First-principles data

Q: What does MACE-MPA-0 (machine-learned potential) give for AgAlTi2O6 (space group P4/mmm)?
A: The lowest optical-branch frequency at the BZ center (negative for an imaginary mode) is -329.9 cm⁻¹.

Q: What does DFT-PBE give for GaAlN2 (space group P3m1) (+2% biaxial strain in the (0001) plane, other dimensions held)?
A: The lowest optical-branch frequency at the BZ center (negative for an imaginary mode) is 117.6 cm⁻¹, the ε_∞ (isotropic average) is 5.349, the isotropically averaged refractive index n(λ → ∞) is 2.313 and the double refraction (n_e − n_o) is 0.019.
Measurements on Al0.5Ga0.5N (alloy, P63mc) find an electronic permittivity of 4.4 (film, in the basal plane, infrared ellipsometry).